DFT results

Compound; Symmetry; Case; Functional; Result; measured
Pb2Zr3O8; C2/m; -; DFT-PBEsol; formation energy per atom -2.75 eV atom⁻¹; -
Mo2FeB2; P4/mbm; -; DFT-r2SCAN; volume per atom 10.5 Å3/atom; volume = 10.60 Å³/atom (diffraction)
PtReHf2; P4/mmm; -; DFT (LDA); volume per atom 16.9 Å3/atom; -
Ti3Br2Cl4; P3m1; -; rev-vdW-DF2; formation energy per atom -1.61 eV atom⁻¹; -
C4H9NO4Se; Pc; pressurized to 4 GPa; EV93; computed energy band gap 3.80 eV; -
Rh7Ti; Fm-3m; +1% (110) biaxial strain; r²SCAN+SOC; computed energy band gap 0.00 eV; -
Mn3AsCl2Br; Pm; -1.5% biaxial strain parallel to (010), zero out-of-plane strain; DFT-PBEsol; "density of states N(E) averaged over approximately EF ± 0.2 eV 0.653 states/eV per atom; spin polarisation in the vicinity of the Fermi level -87.84 %; maximum atom-resolved spin moment 4.296 μB"; -
Nb4MoGe3; I4/mcm; -; DFT-PBEsol; "density of states N(E) averaged over approximately EF ± 0.4 eV 0.581 states/eV per atom; polycrystalline shear modulus in the Voigt-Reuss-Hill approximation 108.5 GPa; Young's modulus E in the Hill approximation 276.7 GPa; elastic tensor component C11 380.6 GPa; elastic tensor component C12 141.7 GPa; elastic tensor component C13 111.2 GPa"; -